{"formula": "TiSn3SSe7", "sg": "Pm, No. 6", "case": "-2.4% biaxial strain in the (001) plane", "xc": "r²SCAN+rVV10", "volume [Å³/atom]": 24.4}
{"formula": "Y8Te3", "sg": "R-3m", "case": "at 2 GPa", "xc": "PET-MAD-S 1.6 (machine-learned potential)", "volume [Å³/atom]": 31.0}
{"formula": "Ba4NiBiO8", "sg": "Cmmm, No. 65", "case": "+3% uniaxial strain along [001]", "xc": "DFT (PBEsol)", "volume [Å³/atom]": 15.9}
{"formula": "ZrTa7C4", "sg": "Pm, No. 6", "xc": "DFT (r2SCAN)", "volume [Å³/atom]": 14.2}
{"formula": "BaSrScSbO6", "sg": "R3, No. 146", "xc": "LAK", "volume [Å³/atom]": 13.8}
{"formula": "VMoNi4", "sg": "Pmmn, No. 59", "xc": "PET-OMat-S (machine-learned potential)", "volume [Å³/atom]": 11.8}
{"formula": "BaSrSnO4", "sg": "Cmcm, No. 63", "xc": "hybrid DFT (HSE06)", "volume [Å³/atom]": 15.6}
{"formula": "Pd5Mg", "sg": "C2/m, No. 12", "xc": "hybrid DFT (HSE06)", "volume [Å³/atom]": 15.1}
{"formula": "ZrMg2Ga", "sg": "I4/mmm, No. 139", "xc": "hybrid DFT (HSE06)", "volume [Å³/atom]": 20.6}
{"formula": "TiCo2Sn", "sg": "P4/mmm, No. 123", "case": "-1% biaxial strain in the (001) plane", "xc": "MACE-MPA-0 (machine-learned potential)", "volume [Å³/atom]": 14.0, "lab value": "unstrained TiCo2Sn (Fm-3m): volume = 13.96 Å³/atom (diffraction)"}
{"formula": "Rh4AuMg3", "sg": "P4/mmm", "xc": "DFT (r2SCAN)", "volume [Å³/atom]": 15.0}
{"formula": "La2CuP2O", "sg": "C2/m", "xc": "DFT (r2SCAN)", "volume [Å³/atom]": 20.1}